Calculated properties

1. (11-20) Ge3Si surface (R3m), H-passivated thin film, t = 6.0 Å: DFT (PBE) electron affinity 3.36 eV
2. 2H-SiC (P63mc), (10-10) surface, 8.0 Å film, hydrogen-capped: HSE06@PBE electron affinity 1.59 eV
3. 2H-tungsten(IV) sulfide (P63/mmc), 2D sheet, 3L: optB88-vdW electron affinity 4.17 eV [lab value: WS2 (R3m): electron affinity 3.62 eV (film, 1 layer, inverse photoemission with UPS)]
4. (110) chalcopyrite GaInP2 surface (I-42d), d_slab = 8.0 Å: vdW-DF2 electron affinity 4.10 eV
5. (110) thortveitite-type magnesium diarsenate surface (C2/m), d_slab = 5.2 Å: DFT (PBE) electron affinity 4.51 eV
6. (11-20) Al2Ga3Sb5 surface (R3m), d_slab = 4.3 Å: DFT (PBEsol) electron affinity 3.84 eV
7. (001) cotunnite-type thorium disulphide surface, d_slab = 12.8 Å: HSE03 electron affinity 3.31 eV
8. (10-10) wurtzite zinc monosulfide surface, d_slab = 10.0 Å: PBE0@PBE electron affinity 3.12 eV [lab value: ZnS (phase not stated): electron affinity 3.9 eV (300 K)]